{"formula": "hexagonal zinc telluride(11-20)", "sg": "P63mc", "case": "6.4 Å film", "measured": "ZnTe (P63mc): optical gap = 3.13 eV (nanostructure, 1.5 nm, (11-20) face, UV-Vis absorption)", "xc": "HSE06@PBE", "computed min. direct gap [eV]": 3.085}
{"formula": "BiSbSe2Te", "sg": "P2/m", "case": "sheet, 2 layers", "measured": "bulk BiSbSe2Te (alloy, R-3m): band gap = 0.16 eV (300 K, onset of infrared transmittance)", "xc": "PBE+D3(BJ)", "computed min. direct gap [eV]": 0.562}
{"formula": "KNaH2(110)", "sg": "P4/mmm", "case": "15.4 Å film", "xc": "rSCAN", "computed min. direct gap [eV]": 3.333}
{"formula": "In4TeSSe2", "sg": "Cm", "xc": "PBE+D4", "computed min. direct gap [eV]": 0.212}
{"formula": "BAl2As2Sb(100)", "sg": "Imm2", "case": "5.8 Å film", "xc": "PBE+D3(BJ)", "remark": "doubtful: the gap is so narrow that the bands may be crossed or inverted", "computed min. direct gap [eV]": 0.243}
{"formula": "wurtzite zinc oxide(10-10)", "sg": "P63mc", "case": "11.2 Å film", "measured": "bulk ZnO (P63mc): band gap = 3.2 eV (300 K)", "xc": "PBEsol", "computed min. direct gap [eV]": 0.857}
{"formula": "brucite MgH2O2", "sg": "P-3m1", "case": "sheet, 2 layers", "xc": "PBEsol+D3", "computed min. direct gap [eV]": 4.117}
{"formula": "2H β-gallium selenide", "case": "sheet, 4 layers", "measured": "bulk GaSe (P63/mmc): smallest direct gap = 1.97 eV (powder, diffuse reflectance)", "xc": "PBE+D4", "computed min. direct gap [eV]": 1.113}
{"formula": "Al5N3As2(100)", "sg": "I-4m2", "case": "7.1 Å film", "xc": "vdW-DF", "remark": "doubtful: the gap is so narrow that the bands may be crossed or inverted", "computed min. direct gap [eV]": 0.091}
{"formula": "GeSi5(100)", "sg": "Imm2", "case": "5.8 Å film, hydrogen-capped", "xc": "PBEsol", "computed min. direct gap [eV]": 1.357}
{"formula": "In3AsSb2", "sg": "I-4m2", "case": "(100) surface, 6.8 Å film", "xc": "PBEsol", "remark": "doubtful: the gap is so narrow that the bands may be crossed or inverted", "computed min. direct gap [eV]": 0.532}
{"formula": "SiSn", "sg": "P63/mmc", "xc": "HSE06@PBE", "computed min. direct gap [eV]": 0.824}
{"formula": "ZnAsS(010)", "sg": "Pnma", "case": "3.7 Å film", "xc": "r²SCAN", "computed min. direct gap [eV]": 1.234}
{"formula": "ScVAs2Br2", "sg": "Pm", "xc": "PBE+D3(BJ)", "computed min. direct gap [eV]": 0.641}
{"formula": "Al2PAs(11-20)", "sg": "P3m1", "case": "15.7 Å film", "xc": "PBEsol", "computed min. direct gap [eV]": 1.571}
{"formula": "Ge3Si(11-20)", "sg": "P3m1", "case": "6.0 Å film, hydrogen-capped", "xc": "HSE06", "computed min. direct gap [eV]": 3.003}
{"formula": "zinc-blende GaAs", "sg": "F-43m", "case": "(110) surface, 12.1 Å film", "measured": "bulk GaAs (zincblende, F-43m): band gap = 1.42 eV (300 K, spectroscopic ellipsometry)", "xc": "HSE06@PBE", "computed min. direct gap [eV]": 1.715}
{"formula": "AgGaSbCl", "sg": "R3m", "case": "(11-20) surface, 8.7 Å film", "xc": "LDA", "computed min. direct gap [eV]": 1.572}
{"formula": "CaCdAsBr(11-20)", "sg": "P-6m2", "case": "9.6 Å film", "xc": "PBE", "computed min. direct gap [eV]": 1.554}
{"formula": "InTe (indium monotelluride)", "sg": "C2/m", "case": "(010) surface plane, 6.7 Å film", "measured": "bulk InTe (I4/mcm): band gap = 0.22 eV (polycrystal, optical absorption)", "xc": "PBE+D3(BJ)", "remark": "doubtful: the gap is so narrow that the bands may be crossed or inverted", "computed min. direct gap [eV]": 0.273}
{"formula": "alpha-zinc chloride(110)", "case": "8.3 Å film", "xc": "HSE06@PBE", "computed min. direct gap [eV]": 5.188}
{"formula": "HgZnSe2(11-20)", "sg": "P3m1", "case": "4.1 Å film", "xc": "PBE", "computed min. direct gap [eV]": 2.041}
{"formula": "CuPt-ordered GaAlAs2(11-20)", "case": "4.1 Å film", "xc": "HSE06", "computed min. direct gap [eV]": 2.582}
{"formula": "SnSi2(110)", "sg": "Imma", "case": "3.9 Å film, hydrogen-capped", "xc": "rev-vdW-DF2", "computed min. direct gap [eV]": 3.055}